According to r²SCAN+U+rVV10, Mo2K3Cl9 (space group P63/m) has a volume per atom of 26 Å^3/atom. As measured, Mo2K3Cl9 (P63/m) has a volume of 25.91 Å³/atom (diffraction).